DFT results

| Crystal | Space group | Case | Functional | Remark | Result | experiment |
|---|---|---|---|---|---|---|
| CuInSSe | Cc | - | DFT (PBE) | - | formation enthalpy -0.46 eV/atom | - |
| sodium bismuth disulfide(112̄0) | R3̄m | 6.0-Å-thick slab | r2SCAN meta-GGA | - | electron affinity χ 3.92 eV | - |
| NaV3O8 | P21/m | neutral O interstitial, 48-atom cell, from the pure elements | DFT (PBEsol) | - | E_f 0.71 eV | - |
| GaAl₂N₃ | P3̄m1 | neutral Al_N defect (next to 6 Al), 24-atom supercell | DFT-LDA | doubtful: the moment doesn't fit the electron count, so bands are partly filled on this k-mesh | net spin magnetization integrated over the cell 0.623 μB; largest atomic spin magnetic moment 0.122 μB | - |
| Pb₁₀S₈TeSe | P1̄ | - | PET-OMat-S (machine-learned potential) | - | mean atomic volume 28.1 A^3/atom | - |
| rutile TiO2 | P42/mnm | neutral Li interstitial, 24-atom cell | revPBE | doubtful | net spin magnetization integrated over the cell 0.371 μB; largest atomic spin magnetic moment 0.055 μB | - |
| CdPbO₂ | P4mm | - | rev-vdW-DF2 | - | unit-cell edge length a 4.263 Å; lattice constant c 3.926 Å; crystal density 8.183 g cm⁻³; ⟨d_NN⟩ 2.266 Å; average spacing between adjacent layers 3.926 Å | - |
| LaYH₆O₆ | P6̄ | neutral Va_H defect (site 2 of 2), 28-atom supercell | HSE06 hybrid DFT | - | calculated maximum gap around the Fermi energy 2.817 eV; calculated energy of the lowest unoccupied state relative to the highest occupied state 2.550 eV; net spin magnetization integrated over the cell 1 μB; largest atomic spin magnetic moment 0.720 μB | - |
| Si₃Ge₂Sn | Imm2 | - | DFT (PBEsol) | without LO-TO splitting | highest optical phonon frequency at Γ 452 cm⁻¹ | - |
| TiNbC₂(112̄0) | R3̄m | 6.2-Å-thick slab | DFT (PBEsol) | - | surface formation energy 3.74 J m-2 | - |
| Ge₇Si₃ | R3m | neutral Va_Ge defect (site 7 of 7), supercell size: 30 atoms, chemical potential limit: Si-rich | DFT (PBE) | doubtful | E_f 2.32 eV | - |
| Pb₃S₂Se(001) | Immm | 19.0-Å-thick slab | DFT (PBEsol) | - | workfunction 4.20 eV | - |
| indium monobismuthide(001) | P4/nmm | 19.5-Å-thick slab | DFT (PBEsol) | - | workfunction 4.34 eV | - |
| CsCl-type ruthenium monoaluminide(110) | - | 16.8-Å-thick slab | r²SCAN+rVV10 | - | workfunction 4.86 eV | - |
| anatase-type zirconium(IV) oxide(110) | I4₁/amd | 4.2-Å-thick slab | HSE06@PBE | - | valence band maximum below the vacuum level 6.52 eV | - |
| PdNiSi₂(001) | P2₁ | 9.3-Å-thick slab | DFT (PBEsol) | - | density of states within about 0.2 eV of the Fermi energy 0.436 states/eV per atom | - |
| Pb₅S₄Se(100) | C2/m | 18.5-Å-thick slab | DFT (PBE) | - | electron affinity χ 3.88 eV | - |
| 3C-gallium monophosphide(110) | - | 5.8-Å-thick slab | MS2 | - | calculated energy gap 0.55 eV | bulk GaP (zincblende, F-43m): band gap 2.27 eV (300 K) |
| breithauptite (NiSb) | P63/mmc | (10-10) surface, 13.7 Å film | DFT (PBE) | - | density of states within about 0.2 eV of the Fermi energy 0.640 states/eV per atom | - |
| zincite (zinc monoxide) | - | (101̄0) face, 5.6-Å-thick slab | HSE06@PBE | - | valence band maximum below the vacuum level 7.34 eV | ionisation energy 7.82 eV ((10-10) face) |
| ε-FeSi-type nickel monosilicide(001) | - | 11.2-Å-thick slab | DFT (PBEsol) | - | surface formation energy 1.06 J m-2 | - |
| HfZrS₄ | C2/m | - | PBE+D3(BJ) | - | unit-cell edge length a 13.07 Å; length of lattice vector b 3.616 Å; lattice constant c 12.53 Å; crystal density 5.088 g cm⁻³; ⟨d_NN⟩ 2.541 Å; interaxial angle β in the conventional cell 118.6 deg | - |
| Sc3In2N5 | C2/m | - | PET-MAD-S 1.6 (machine-learned potential) | - | mean atomic volume 11.8 A^3/atom | - |
| BaScAlB2O7 | R3 | - | DFT (PBEsol) | - | mean atomic volume 16.0 A^3/atom | - |
| Ge₂SSe | P2₁/m | two-dimensional (2D) nanosheet, 1 monolayer | rev-vdW-DF2 | - | ⟨d_NN⟩ 2.468 Å; geometric thickness (center to center of the outermost atoms) 2.504 Å; unit-cell edge length a 3.831 Å; length of lattice vector b 4.285 Å | - |
| In₂AlGa₅As₈ | Cm | - | r2SCAN meta-GGA | - | formation enthalpy -0.44 eV/atom | - |
| TiMoC | P3m1 | (11-20) surface, 7.5 Å film | DFT (PBE) | - | workfunction 3.53 eV | - |
| orthorhombic ZnSiN2 | Pna21 | (010) surface, 9.4 Å film | DFT (PBEsol) | - | electron affinity χ 3.60 eV | - |
| Zr₂PtNi(010) | Amm2 | 6.7-Å-thick slab | PET-OMat-S (machine-learned potential) | - | surface formation energy 1.62 J m-2 | - |
| PdPtSn₈ | C222 | - | PET-OMat-S (machine-learned potential) | - | compression modulus 50 GPa | - |
| BaSrO₂(112̄0) | R3̄m | 9.6-Å-thick slab | r2SCAN meta-GGA | - | calculated energy gap 1.92 eV | - |
| beta-GaAlO₃(100) | - | 11.7-Å-thick slab | DFT (PBE) | - | electron affinity χ 3.67 eV | - |